Simulation summary

With GW (G₀W₀@PBEsol), we obtain for trigonal InGa$_{2}$BN$_{4}$ in P3m1 a calculated E$_{g}$ (direct) of 1.755 eV. Calculations on rhombohedral Li$_{8}$HfO$_{6}$ in R$\bar{3}$ (+1.2% biaxial strain in the (11-20) plane) with PBE0@PBE yield a calculated E$_{g}$ (direct) of 8.013 eV. With HSE06@PBE, we obtain for rhombohedral ordered In$_{0.25}$Ga$_{0.75}$BO$_{3}$ in R32 (-0.8% biaxial strain in the (0001) plane) a calculated E$_{g}$ (direct) of 4.424 eV. Calculations on a 2D sheet of ordered GaTe$_{0.5}$Se$_{0.25}$S$_{0.25}$ with DFT-HSE06 (remark: doubtful: differences from other cells or methods may come from unequal k-meshes, smearings or other settings) yield a calculated E$_{g}$ (direct) of 2.403 eV. Calculations on trigonal Pb$_{2}$HgSTe$_{2}$ in P3m1 with DFT-PBEsol yield a calculated E$_{g}$ (direct) of 0.629 eV. With HSE06@PBE, we obtain for orthorhombic ordered Ga$_{0.2}$Al$_{0.8}$Sb in Imm2 (+0.75% biaxial strain in the (100) plane) (remark: doubtful: the k-mesh, or the interpolation on it, may be too coarse) a calculated E$_{g}$ (direct) of 1.691 eV. Experimentally, Ga0.2Al0.8Sb (alloy, F-43m) has a band gap of 1.49 eV (300 K, cast ingot, p-type 8.6e17 to 2.8e18 cm-3, optical). Calculations on matlockite-type SrFCl in P4/nmm (+2.4% biaxial strain in the (001) plane) with HSE06@PBE yield a calculated E$_{g}$ (direct) of 7.424 eV. With WC, we obtain for trigonal ordered Sc$_{0.5}$Al$_{0.5}$N in P3m1 (+1.2% uniaxial strain along [11-20]) a calculated E$_{g}$ (direct) of 3.164 eV. Calculations on cubic KO$_{4}$I in F$\bar{4}$3m (on the lattice of RbO4I) with PBE+D3 yield a calculated E$_{g}$ (direct) of 2.246 eV. With DFT-HSE06, we obtain for cubic SnS$_{2}$ in Fd$\bar{3}$m a calculated E$_{g}$ (direct) of 2.069 eV. In experiments on SnS2 (CdI2 type (C6), P-3m1), the smallest direct gap is 2.88 eV (direct transition, optical absorption). With PW91, we obtain for monoclinic SnSi$_{5}$Ge$_{6}$ in Pm a calculated E$_{g}$ (direct) of 0.338 eV. Calculations on tetragonal ordered Cd$_{0.8}$Zn$_{0.2}$Se in I$\bar{4}$m2 (+1.6% uniaxial strain along [001]) with HSEsol yield a calculated E$_{g}$ (direct) of 1.435 eV. With SCAN, we obtain for rocksalt YN (+1.6% biaxial strain in the (001) plane, other dimensions held) a calculated E$_{g}$ (direct) of 1.038 eV. Measurements on unstrained YN (Fm-3m) find a smallest direct gap of 1.45 eV (powder, optical absorption edge). Calculations on a sheet of Cd2ZnCl6 with r2SCAN+D3(BJ) yield a calculated E$_{g}$ (direct) of 5.040 eV. Calculations on KTaO2S in P4/mmm with DFT-PBE yield a calculated E$_{g}$ (direct) of 1.015 eV. With HSE06@PBE, we obtain for tetragonal PbAl$_{2}$HfO$_{6}$ in P4/mmm (at 4 GPa) a calculated E$_{g}$ (direct) of 4.139 eV. With HSE06@PBE, we obtain for trigonal Cs$_{2}$RbGe$_{3}$I$_{9}$ in P$\bar{3}$m1 a calculated E$_{g}$ (direct) of 1.011 eV. Calculations on orthorhombic B$_{3}$SbAs$_{2}$ in Imm2 with GW (G₀W₀@PBE) yield a calculated E$_{g}$ (direct) of 1.957 eV. With r2SCAN+D3(BJ), we obtain for InAs (-2.4% biaxial strain in the (001) plane, other dimensions held) a calculated E$_{g}$ (direct) of 0.384 eV. In experiments on unstrained InAs (F-43m), the band gap is 0.41 eV (12 K, photoluminescence). Calculations on Sr3TiO5 in I4/mcm with DFT-r2SCAN yield a calculated E$_{g}$ (direct) of 3.472 eV. With DFT-PBEsol, we obtain for trigonal ordered ScIn$_{0.5}$Ga$_{0.5}$O$_{3}$ in P$\bar{3}$m1 (-2% biaxial strain in the (0001) plane) a calculated E$_{g}$ (direct) of 2.435 eV. Calculations on tetragonal BaTiO3 in P4mm with GW (G₀W₀@LDA) yield a calculated E$_{g}$ (direct) of 3.908 eV. In the lab, it shows a smallest direct gap of 3.05 eV (298 K, optical absorption). Calculations on tetragonal ordered ZnS$_{0.5}$Se$_{0.5}$ in P$\bar{4}$m2 with HSE06@PBE yield a calculated E$_{g}$ (direct) of 2.731 eV. With GW (G₀W₀@PBE), we obtain for cubic perovskite CaTiO$_{3}$ a calculated E$_{g}$ (direct) of 3.881 eV. Experiment gives CaTiO3 (orthorhombic perovskite, Pnma) a smallest direct gap of 3.5 eV (Gamma-Gamma, approximate).